Li2AsBiO6 in R3 by HSE06 → computed energy band gap 3.11 eV
rhombohedral ordered Al0.5In0.5N in No. 166 by WC → computed energy band gap 1.66 eV; vs observed: Al0.5In0.5N (alloy, wurtzite, P63mc): optical gap = 2.56 eV (film, sputtered on sapphire, degenerate n-type 10^20-10^21 cm-3, Burstein-Moss shifted)
orthorhombic ordered PdGe0.5Si0.5 in No. 26 by PBE+SOC → computed energy band gap 0.00 eV
Pb2TiSnO6 in Pmm2, +1% biaxial strain in the (001) plane by revPBE → computed energy band gap 1.92 eV
tetragonal BrClCsISn in No. 123, uniaxial [100] strain of -2.4% by GLLB-SC → computed energy band gap 0.49 eV
monoclinic AlBIn2N4 in No. 6 by HSE06 → computed energy band gap 1.59 eV
ZrPtS2Se2, sheet, +1.5% uniaxial strain along a shortest lattice vector by r2SCAN → computed energy band gap 0.85 eV
hexagonal tungsten disulfide in No. 194, (0001)-plane biaxial strain: -2% by GW (G0W0 from PBE) → computed energy band gap 1.30 eV; vs observed: unstrained WS2 (2H, P63/mmc): band gap = 1.35 eV
Nb2O5 in Pmmn by HSE06@PBE → computed energy band gap 4.08 eV; vs observed: Nb2O5 (phase not stated): band gap = 3.4 eV (approximate)
orthorhombic Mo4V in No. 69 by PBE → computed energy band gap 0.00 eV
triclinic ordered LiAlSi0.5Ge1.5O6 in No. 1, uniaxially strained by +1.6% along [100], zero transverse strain by HSE06@PBE → computed energy band gap 5.37 eV
orthorhombic ordered AgGa0.5Al0.5S2 in No. 39 by r2SCAN → computed energy band gap 0.76 eV
wurtzite indium phosphide, under 0.5 GPa by HSE06 → computed energy band gap 1.32 eV; vs observed: InP (P63mc): band gap = 1.42 eV (nanostructure, 300 K, photoluminescence)
Ga6AlSb2As5 in Cm by revPBE+D3(BJ) → computed energy band gap 0.00 eV
alpha-NaS in P-62m by HSE06 → computed energy band gap 1.97 eV
tetragonal ordered Mg0.5Zn0.5SnO2 in No. 129 by optB86b-vdW → computed energy band gap 1.42 eV
AgTaO3 in Pm-3m, -3% biaxial strain in the (001) plane by GW (G0W0 from PBE) → computed energy band gap 2.79 eV
rhombohedral ordered AlP0.5As0.5 in No. 160, under biaxial strain of +1% in the (0001) plane, other dimensions fixed by AM05 → computed energy band gap 1.38 eV
Ta3VO10 in Amm2, +1.6% biaxial strain in the (001) plane by r²SCAN+rVV10 → computed energy band gap 2.30 eV
GaIn5Se4Te2, 2D form, biaxially strained in plane by +1.5% by LAK → computed energy band gap 1.77 eV
hexagonal BePbS2 in No. 187 by PW91 → computed energy band gap 1.10 eV
SrCaSn2O6 in Fm-3m, at 7.5 GPa by HSE06 → computed energy band gap 4.02 eV
hexagonal lead telluride in No. 194, (0001)-plane biaxial strain: -4.5% by B3PW91 (remark: doubtful: the run may have ended in a false, metastable or unconverged electronic or spin state) → computed energy band gap 0.00 eV; vs observed: unstrained PbTe (rock salt, Fm-3m): band gap = 0.19 eV (4 K, earlier experiment)
trigonal titanium orthosilicate in No. 164, in the HfSiO4 lattice by PBE → computed energy band gap 2.42 eV